When MnFe7 (Cmmm) (+1% biaxial strain in the (010) plane, other dimensions held) is calculated with DFT (PBEsol), the nearest-neighbor distance averaged over all atoms is 2.414 Å, the smallest first-neighbour distance of manganese is 2.414 Å and the maximum distance from Mn to its first-shell neighbors is 2.428 Å.
We ran DFT (PBE) on ordered Cd0.25Zn0.75O (Cm) and found that its enthalpy of formation is -1.3 eV atom⁻¹.
We ran DFT (PBE) on TiVF6Cl2 (Fm-3m) (remark: doubtful) and found that its magnetic moment is 0.1 μB per atom.
We ran DFT-LDA on YSc6InN8 (Pm) and found that its enthalpy of formation is -2.0 eV atom⁻¹.
We ran DFT (PBE) on NbWMo2 (Cmm2) (uniaxially strained by +3% along [100]) and found that its electronic density of states near the Fermi level (within about 0.2 eV) is 0.511 states/eV per atom, its mean Fermi velocity ⟨v_F⟩ is 6.685 10⁵ m/s, its energy relative to the unstrained structure is 15.48 meV per atom and its longitudinal stress in uniaxial tension (+) or compression (−) is 9.583 GPa.
We ran rigid-ion Morse (force field) on ScAlO3 (scandium aluminate) (R32) and found that its mean atomic volume is 10 Å3/atom. Experimentally, ScAlO3 (Pnma) has a volume of 9.30 Å³/atom (283 K, diffraction).
When ScGaAlN3 (I4mm) is calculated with DFT (PBE), the mean atomic volume is 10 Å3/atom.
When Ca6Sb3Br2Cl (P31m) (on the lattice of Ca6As3Br2Cl) is calculated with LAK, the calculated minimum direct energy gap is 1.530 eV.
We ran SevenNet-l3i5 (machine-learned potential) on BaMg3Al2Nb2O12 (I4mm) and found that its mean atomic volume is 14 Å3/atom.
We ran rev-vdW-DF2 on ReSSe (P-3m1) (+1% biaxial strain parallel to (0001)) and found that its calculated band gap is 0.0 eV. In the lab, unstrained ReSSe (alloy, P-1) shows an optical gap of 1.39 eV (exciton peak in optical absorption).
We ran DFT (PBEsol) on ReMoO6 (P4/mmm) and found that its mean atomic volume is 13 Å3/atom.
We ran DFT (PBEsol) on Ge2SiC (P-4m2) (-2% biaxial strain parallel to (001)) and found that its mean atomic volume is 16 Å3/atom.
We ran r2SCAN meta-GGA on a free-standing 2D crystal of PbZrBr6 (biaxial strain ε_∥ = +1.5%) and found that its IP is 7.4 eV.
When CaPt5 (P6/mmm) is calculated with PET-OMAD-S (machine-learned potential), the mean atomic volume is 18 Å3/atom.
We ran DFT (PBEsol) on ordered In0.5Ga0.5P0.5As0.5 (P3m1) (+1% biaxial strain parallel to (11-20)) and found that its mean atomic volume is 24 Å3/atom.
We ran RPBE on Ti2NbVO8 (Cmm2) (pressurized to 3 GPa) and found that its calculated band gap is 0.0 eV.